First-principles data

compound & space group & case & theory & remark & result & experimental value \\
\hline
MoRe3S4Te4 & R3m & neutral Te monovacancy (next to 3 Re), 24-atom cell, μi = μi(pure element) & GGA-PBE & doubtful: it includes the strain energy of another functional's geometry & formation energy 2.39 eV & - \\
LiCuClBr & P3m1 & (11-20) surface, 3.9 Å film & GGA-PBEsol & - & mean distance to the nearest neighbour 2.265 Å; distance between the film's outermost nuclei 2.450 Å; shortest distance between two atoms 2.205 Å & - \\
InSbSTe2 & R3m & 2D sheet, 2-layer & WC & - & calculated band gap 0.36 eV & - \\
FeSi-type ReSi(001) surface & - & d_slab = 7.1 Å & r²SCAN+rVV10 & - & work function 4.67 eV & - \\
W2Se3Te & Pmc2_1 & 2D sheet, 1L & DFT-LDA & doubtful & electron affinity 3.99 eV & - \\
Li16Nb2N8O & R-3 & neutral Li vacancy (next to 6 Li and 4 N), 27-atom cell, from the pure elements & PET-OMat-S (machine-learned potential) & - & formation energy 2.29 eV & - \\
Cu & Fm-3m & - & PET-OMat-S (machine-learned potential) & - & shear modulus (Hill average) 48.93 GPa; Young's modulus (Hill average) 132.0 GPa; elastic constant C11 177.9 GPa; elastic constant C12 128.9 GPa; elastic constant C44 77.53 GPa; Poisson's ratio (Hill average) 0.349 & shear modulus = 45.5 GPa (polycrystal, 291 K, worked, oscillation method), Young's modulus = 117 GPa (hard temper), C11 = 168.4 GPa (cubic, single crystal, 298 K), C12 = 121 GPa (single crystal, 300 K), C44 = 75.4 GPa (single crystal, 298 K, adiabatic), Poisson's ratio = 0.35 (fcc, 293 K) \\
ZnCdGaAl3O8 & R3m & neutral O vacancy (next to 3 Al and 1 Zn), 28-atom cell, from the pure elements & r²SCAN & doubtful: it includes the strain energy of another functional's geometry & formation energy 6.44 eV & - \\
In8AlGa3P12 & P1 & - & r²SCAN & - & calculated band gap 1.36 eV & - \\
1T-SnS2 & - & 2D sheet, 4-layer & HSE06@PBE & - & ionization potential 7.20 eV & SnS2 (P-3m1): ionisation energy = 6.44 eV (single crystal, 300 K, slight surface contamination, possible band bending, XPS) \\
L12 AuPd3(111) surface & - & d_slab = 11.3 Å & GGA-PBEsol & - & calculated band gap 0.00 eV & - \\
NaAgSc2Te4 & P4/mmm & I substituting for Te (next to 2 Ag and 4 Sc), 1 in 16 & r²SCAN & - & substitution energy 0.26 eV & - \\
AlBN2(11-20) surface & P3m1 & d_slab = 7.2 Å & HSE06@PBE & - & ionization potential 5.82 eV & - \\
Hf3ZrS5Se3 & Cm & neutral Zr-on-Hf antisite (next to 5 S and 1 Se), 24-atom cell, μi = μi(pure element) & DFT-LDA & doubtful: it includes the strain energy of another functional's geometry & formation energy -0.04 eV & - \\
SnC & I-4m2 & neutral H in an interstitial position, biaxially strained by -1.5% in the (001) plane, supercell of 32 atoms, tin-rich & GGA-PBEsol & - & formation energy 1.88 eV & - \\
CaZn4Cu & Cmmm & - & DFT-LDA & - & calculated band gap 0.00 eV & - \\
L12 PtNi3(111) surface & Pm-3m & d_slab = 8.4 Å & r²SCAN & - & calculated band gap 0.00 eV & - \\
Bi2TeSSe & Pm & - & PBE+D3(BJ) & - & density 7.545 g/cm³; mean distance to the nearest neighbour 2.885 Å; lattice constant a 7.207 Å; lattice constant b 4.174 Å; lattice constant c 9.896 Å; β of the conventional cell 103.9 ° & - \\
W2MoS6 & Cm & - & vdW-DF-cx & doubtful: it includes the strain energy of another functional's geometry & formation energy -1.06 eV per atom & - \\
In3GaN4 & P-43m & - & SevenNet-l3i5 (machine-learned potential) & - & transverse speed of sound in a polycrystal 2.935 km/s; elastic Debye temperature 397.4 K & - \\
In2GaAlSb3As & Pm & - & DFT-LDA & - & density 5.420 g/cm³; mean distance to the nearest neighbour 2.610 Å; lattice constant a 7.554 Å; lattice constant b 4.357 Å; lattice constant c 14.49 Å; β of the conventional cell 100.0 ° & - \\
CdZn5S6 & P3m1 & - & DFT-LDA & - & elastic constant C44 26.40 GPa; Poisson's ratio (Hill average) 0.326; longitudinal speed of sound in a polycrystal 5.253 km/s; transverse speed of sound in a polycrystal 2.668 km/s; elastic Debye temperature 331.4 K & - \\
Ga3AlO6 & R3 & neutral Al-on-Ga antisite (site 3 of 3), 40 atoms/cell & AM05 & - & calculated widest gap near the Fermi level 3.330 eV; calculated gap between filled and empty levels 3.330 eV & Al0.5Ga1.5O3 (alloy, monoclinic beta, C2/m): band gap = 5.15 eV (film, XPS energy loss onset) \\
ZnSe & P4_2/mnm & - & RPBE & doubtful: it includes the strain energy of another functional's geometry & formation energy -0.65 eV per atom & ZnSe (F-43m): formation enthalpy = -164.54 kJ/mol (298 K) \\
Ga3NP2 & P3m1 & C dopant on a N site, 1 of 4 replaced & GGA-PBE & doubtful: it includes the strain energy of another functional's geometry & substitution energy 1.58 eV & - \\
BaAgBi & P6_3/mmc & Rb dopant on a Ba site, 1 of 8 replaced & PET-OMAD-S+D3(BJ) (machine-learned potential) & - & substitution energy 1.62 eV & - \\
AlSi2TaO8 & I-4m2 & neutral Si monovacancy (site 2 of 2), 24 atoms/cell & HSE06@PBE & - & calculated widest gap near the Fermi level 2.833 eV; calculated gap between filled and empty levels 2.424 eV; net spin moment of the cell 2 μB; largest spin moment on one atom 0.646 μB & - \\
Hf2SSe3 & C2/m & 2D sheet, 1L & HSE06@PBE & - & calculated band gap 1.40 eV & bulk Hf2SSe3 (alloy, P-3m1): band gap = 1.35 eV (300 K, optical absorption edge) \\
MnNiTe2(11-20) surface & R-3m & d_slab = 5.7 Å & AM05 & doubtful: it includes the strain energy of another functional's geometry & surface energy 0.72 J/m² & - \\
NbTiSiGe & Pmmm & Ta dopant on a Nb site (site 1 of 2), 12.5% Ta-doped & optB88-vdW & - & density of states within about 0.4 eV of the Fermi level 0.521 states/eV per atom & - \\
BaPbS2(11-20) surface & R-3m & d_slab = 6.5 Å & GGA-PBEsol & - & ionization potential 3.60 eV & - \\
W2SSe3 & Pmn21 & sheet, 2 layers & HSE06@PBE & - & calculated band gap 1.76 eV & - \\